DFT results

Formula; Space group; System; Theory; Remark; Result; experimental value
GeSi₅C₅Sn; #146; -2% isotropic strain within the (0001) plane; PBE; -; "lowest Γ-point phonon frequency excluding acoustic modes (imaginary reported as negative) 141.9 cm⁻¹; ε∞ (isotropic average) 9.281; direction-averaged n(0) 3.046"; -
ordered YGa₁.₅Al₀.₅N₃; #8; -; PET-OMAD-S (machine-learned potential); -; ΔHf -0.99 eV atom⁻¹; -
hexagonal ZnSe; -; -1% isotropic strain within the (0001) plane; PBE; without LO-TO splitting; top zone-centre optical mode 203 cm⁻¹; unstrained ZnSe (zincblende, F-43m): highest zone-centre phonon = 207 cm⁻¹ (Raman scattering)
ZnP₄; #14; -; SevenNet-l3i5 (machine-learned potential); -; "Voigt–Reuss–Hill shear modulus 21.55 GPa; Young's modulus (Voigt–Reuss–Hill average) 58.04 GPa; Poisson's ratio νH in the Hill approximation 0.347; aggregate compressional wave velocity VP 5.221 km/s; transverse wave speed cT in a polycrystalline solid 2.528 km/s; θD from the mean sound velocity 319.0 K"; -